Computed values

According to GGA-PBE, Ca<sub>3</sub>Cu<sub>2</sub>O<sub>6</sub>Zn [P2/m, No. 10] has a computed energy gap of 0.00 eV. At the r²SCAN level, InSc2BN4 [P3m1] shows an average electron effective mass of 0.29 m0. At the r²SCAN level, gray tin (Sn) (remark: without LO-TO splitting) shows an ω<sub>max</sub>(Γ) of 189 cm^-1. In experiments on Sn (diamond cubic (alpha-Sn), Fd-3m), the highest zone-centre phonon is 198 cm⁻¹ (film, 300 K, Raman spectroscopy). According to HSE, CeBaNaAsO6 [F-43m, No. 216] has a computed energy gap of 3.67 eV. According to GGA-PBEsol, cubic perovskite AlO<sub>3</sub>Y has an average electron effective mass of 0.45 m0. According to GGA-PBE, BaNb<sub>3</sub>O<sub>6</sub> [R3m, No. 160] has a cell volume per atom of 12.8 Å³/atom. Experimentally, BaNb3O6 (R3m) has a volume of 13.19 Å³/atom (diffraction). At the GGA-PBEsol level, Ag<sub>3</sub>Co [Pmm2, No. 25] (under uniaxial strain of -3% in the [100] direction) shows a lattice constant a of 2.647 Å, a unit-cell parameter b of 4.603 Å, a cell parameter along the c axis of 4.941 Å, a ρ of 10.55 g cm⁻³, a mean distance to the closest neighbouring atom of 2.647 Å and a d<sub>min</sub>(Co–first shell) of 2.647 Å. At the GGA-PBE level, BiO<sub>2</sub>S<sub>2</sub>Sb [Cmmm, No. 65] shows a ρ of 6.037 g cm⁻³, a mean distance to the closest neighbouring atom of 2.322 Å, a lattice constant a of 7.438 Å, a unit-cell parameter b of 9.115 Å, a cell parameter along the c axis of 3.463 Å and an average distance from the S site to its first coordination shell of 2.513 Å. According to SCAN, LiWO2 [R-3m] (remark: doubtful) has a mean Fermi velocity ⟨v<sub>F</sub>⟩ of 8.614 10⁵ m/s. According to SevenNet-0 (machine-learned potential), CGe<sub>3</sub>Pb<sub>2</sub>Si<sub>2</sub> [Pm, No. 6] has an E<sub>form</sub> of 0.41 eV atom⁻¹. At the r²SCAN level, C<sub>5</sub>Ge<sub>3</sub>Si<sub>8</sub> [Pm, No. 6] (under 20 GPa) shows a lattice constant a of 6.314 Å, a unit-cell parameter b of 2.840 Å, a cell parameter along the c axis of 10.84 Å, a ρ of 4.363 g cm⁻³, a mean distance to the closest neighbouring atom of 1.850 Å and a d<sub>min</sub>(Si–first shell) of 1.799 Å. According to GGA-PBEsol, AlO<sub>3</sub>Sc [R3c, No. 161] (remark: without LO-TO splitting) has an ω<sub>max</sub>(Γ) of 697 cm^-1. At the r2SCAN+rVV10 level, MnN<sub>2</sub>Sn [P3m1, No. 156] (+1.5% biaxial strain parallel to (0001)) shows a total magnetic moment per atom of 0.74 μ_B/atom. According to GGA-PBEsol, Ga<sub>3</sub>Ti<sub>2</sub> [P4/m, No. 83] has an electronic density of states near the Fermi level (within about 0.2 eV) of 0.536 states/eV per atom. According to GGA-PBE, CrB-type SiY [Cmcm, No. 63] (biaxially strained by +2.4% in the (100) plane, cell otherwise fixed) has an electronic density of states near the Fermi level (within about 0.2 eV) of 0.570 states/eV per atom, a mean Fermi velocity ⟨v<sub>F</sub>⟩ of 4.155 10⁵ m/s, a strain-induced change in total energy of 15.66 meV atom⁻¹ and an average of the two in-plane principal stresses (tension taken as positive) of 4.558 GPa. At the PBE+SOC level, 2H-SiC [P63mc] shows a computed energy gap of 2.28 eV. When SiC (P63mc) is measured, the band gap is 3.2 eV (2H).